ordered Ga0.25Al0.75N (space group Cm, no. 8), -1% isotropic strain within the (001) plane
functional: r2SCAN
hole eff. mass (directional harmonic avg.): 0.689 m₀

Ba2CuTlO5 (space group P4/mmm, no. 123), +3% isotropic strain within the (001) plane
functional: MACE-MPA-0 (machine-learned potential)
volume: 16.6 Å³/atom
experiment: unstrained Ba2CuTlO5 (P4/mmm): volume = 15.71 Å³/atom (diffraction)

NiCuSe2S2 (space group P2/m), +1.5% uniaxial strain along [001]
functional: PBE
volume: 17.8 Å³/atom

Ga6AlInP8 (space group Pm, no. 6)
functional: CHGNet 0.3.0+D3(BJ) (machine-learned potential)
volume: 20.7 Å³/atom

ordered CdSe0.5Te0.5 (space group R3m, no. 160)
functional: PBE
volume: 32.9 Å³/atom

LiBeP (space group P4/nmm, no. 129)
functional: WC
ΔHf: -0.59 eV per atom

sphalerite (ZnS), [110]–[001] shear strain: +4.5%
functional: PBEsol
calculated lowest direct band-gap energy E_dir: 1.938 eV
experiment: unstrained ZnS (F-43m): band gap = 3.7 eV (295 K, optical transmission)

Li3Fe3TeO8 (space group R-3m, no. 166), uniaxial strain ∥ [0001]: -0.8%
functional: CHGNet 0.3.0 (machine-learned potential)
volume: 10.8 Å³/atom